How well do first-principles methods describe alpha-B (R-3m)?

### Lattice constant a
| source | value | notes |
|---|---|---|
| measured | 4.908 Å | α-rhombohedral, hexagonal axes |
| measured | 4.917 Å | alpha, rhombohedral, single crystal, 300 K, hexagonal setting, single-crystal X-ray diffraction |
| measured | 4.909 Å | alpha-rhombohedral, single crystal, 90 K, hexagonal setting, single-crystal X-ray diffraction |
| measured | 4.91 Å | α-rhombohedral |
| PBEsol | 4.873 Å | calculated |
| r2SCAN | 4.9 Å | calculated |
| HSE06 | 4.877 Å | calculated |

### Lattice constant c
| source | value | notes |
|---|---|---|
| measured | 12.567 Å | α-rhombohedral, hexagonal axes |
| measured | 12.57 Å | α-rhombohedral |
| r2SCAN | 12.52 Å | calculated |
| HSE06 | 12.49 Å | calculated |
| PBEsol | 12.49 Å | calculated |

### Volume
| source | value | notes |
|---|---|---|
| measured | 7.32 Å³/atom | diffraction |
| LDA | 6.982 Å³/atom | calculated |
| CHGNet 0.3.0 (machine-learned potential) | 7.309 Å³/atom | calculated |
| PET-OMat-S (machine-learned potential) | 7.228 Å³/atom | calculated |
| PET-MAD-S 1.6 (machine-learned potential) | 7.133 Å³/atom | calculated |
| r²SCAN+rVV10 | 7.21 Å³/atom | calculated |
| PBE | 7.24 Å³/atom | calculated |
| PBEsol | 7.15 Å³/atom | calculated |
| BLYP | 7.684 Å³/atom | calculated |
| r2SCAN | 7.224 Å³/atom | calculated |
| AFQMC on the volume (with the RPA's size correction and r²SCAN's curve) | 7.22 Å³/atom | calculated |
| PBE+D3 | 7.167 Å³/atom | calculated |
| MACE-MPA-0+D3(BJ) (machine-learned potential) | 6.99 Å³/atom | calculated |
| r²SCAN+D4 | 7.165 Å³/atom | calculated |
| HSE06 | 7.151 Å³/atom | calculated |